Q: What does DFT (PBEsol) give for Ca3MgO4 (space group Cmmm, orthorhombic)?
A: The atomic volume is 12.6 Å3/atom.

Task: estimate the DFT (LDA) result for Cd2HgSeTe2 (space group P1, triclinic).
Answer: atomic volume 31.6 Å3/atom

Task: estimate the PET-OMAD-S (machine-learned potential) result for PbMg4Te2SSe2 (space group Cm).
Answer: atomic volume 23.4 Å3/atom

In experiments on RbVCl3 (P63/mmc), the volume is 25.77 Å³/atom (diffraction).
Q: What does HSE03 give for RbVCl3 (space group P63/mmc) (remark: not the ground state; doubtful: it relaxed to a cell whose proportions differ from the given one's by over 8%)?
A: The atomic volume is 27.5 Å3/atom.